| crystal | symmetry | case | theory | result | experiment |
|---|---|---|---|---|---|
| beta-quartz SiO2 | - | - | DFT (PBEsol) | volume 14 A^3/atom | volume = 13.23 Å³/atom (diffraction) |
| hexagonal GaS | - | - | DFT-LDA | volume 21 A^3/atom | volume = 21.57 Å³/atom (diffraction) |
| rhombohedral YIn2GaO6 | R3, #146 | neutral In vacancy defect (site 1 of 2), 40-atom cell | DFT (PBE) | mean outward NN displacement Δr around the defect 0.227 angstrom; maximum atomic displacement in the host lattice 0.368 angstrom | - |
| cubic SnSi3Ge4 | P-43m, #215 | - | GFN1-xTB (tight binding) | G_Hill 31.85 GPa; VRH Young's modulus 83.67 GPa; mixing enthalpy with respect to F-43m SiGe and F-43m SnGe -25.62 meV/atom; isotropic Poisson ratio (VRH) 0.314; empirical-model Hv 4.810 GPa; longitudinal sound velocity vl (polycrystalline) 5.249 km/s | - |